Calculated properties

B1 HfC by PBE0 → volume 12.5 Å³/atom
tetragonal BiOI [P4/nmm, No. 129] by HSEsol → volume 24.4 Å³/atom [observed: volume = 24.34 Å³/atom (295 K, diffraction)]
NbIr [P4/mmm] by SCAN → volume 15.6 Å³/atom [observed: volume = 15.68 Å³/atom (diffraction)]
orthorhombic Ag2SO4 [Fddd] by PET-OMATPES (a learned potential that was trained on r2SCAN), at its own relaxed structure and not DFT's → volume 13.7 Å³/atom [observed: volume = 13.40 Å³/atom (diffraction)]
alunite (KAl$_{3}$(SO$_{4}$)$_{2}$(OH)$_{6}$) by HSE06+D3 → volume 9.1 Å³/atom [observed: volume = 9.42 Å³/atom (diffraction)]
Cr2 O4 Si1 [Fddd, No. 70] by vdW-DF2 → volume 11.8 Å³/atom [observed: volume = 10.89 Å³/atom (diffraction)]
cuprostibite (Cu$_{2}$Sb) by HSE06+D3 → volume 15.3 Å³/atom [observed: volume = 16.28 Å³/atom (diffraction)]
Ga3 Sc5 [P6$_{3}$/mcm, No. 193] by HSE06+D3 → volume 20.0 Å³/atom
α-MoO3 [Pnma] by B3LYP (remark: it relaxed far from the starting structure) → volume 15.1 Å³/atom [observed: volume = 12.68 Å³/atom (diffraction)]
As2 Ba1 Mn2 [I4/mmm, No. 139] by vdW-DF3-opt2 → volume 21.6 Å³/atom
I3 K1 O13 V2 [Ima2, No. 46] by rVV10 → volume 15.2 Å³/atom [observed: volume = 15.30 Å³/atom (293 K, diffraction)]
Heusler Rh2CuSn [Fm-3m] by r2SCAN+D3 → volume 14.3 Å³/atom [observed: volume = 14.51 Å³/atom (diffraction)]
La2Zr2O7 [Fd-3m] by LAK → volume 14.8 Å³/atom [observed: volume = 14.26 Å³/atom (diffraction)]
RbSb [P212121] by optB86b-vdW → volume 41.9 Å³/atom [observed: volume = 42.17 Å³/atom (diffraction)]
Heusler LiPd2Ge [Fm-3m] by optB88-vdW → volume 14.0 Å³/atom
As1 I3 [R$\bar{3}$, No. 148] by PET-MAD (a learned potential that was trained on r2SCAN), at its own relaxed structure and not DFT's → volume 42.0 Å³/atom [observed: volume = 40.19 Å³/atom (diffraction)]
hcp Y by LDA → volume 29.9 Å³/atom [observed: volume = 33.18 Å³/atom (diffraction)]
hexagonal ReB$_{2}$ [P6$_{3}$/mmc, No. 194] by MACE-MPA-0 (a learned potential that was trained on PBE), at its own relaxed structure and not DFT's → volume 9.3 Å³/atom [observed: volume = 9.08 Å³/atom (diffraction)]
D023 ZrAl$_{3}$ [I4/mmm, No. 139] by r2SCAN+rVV10 → volume 17.1 Å³/atom [observed: volume = 17.28 Å³/atom (diffraction)]
Al6 Be1 O10 [P2$_{1}$/c, No. 14] by r2SCAN+D4 → volume 8.6 Å³/atom
lacunar spinel GaNb$_{4}$S$_{8}$ by BLYP → volume 20.9 Å³/atom [observed: volume = 19.14 Å³/atom (293 K, diffraction)]
LaNi12B6 [Cmc21] by PBE+D3 → volume 10.1 Å³/atom [observed: volume = 10.37 Å³/atom (diffraction)]
Na1 S2 Yb1 [R$\bar{3}$m, No. 166] by r²SCAN (remark: in a magnetic state that probably isn't this functional's lowest, since another run in it finds one of lower formation energy) → volume 22.4 Å³/atom [observed: volume = 21.68 Å³/atom (293 K, diffraction)]
carobbiite (KF) by PET-OMat (a learned potential that was trained on PBE), at its own relaxed structure and not DFT's → volume 19.9 Å³/atom [observed: volume = 19.11 Å³/atom (diffraction)]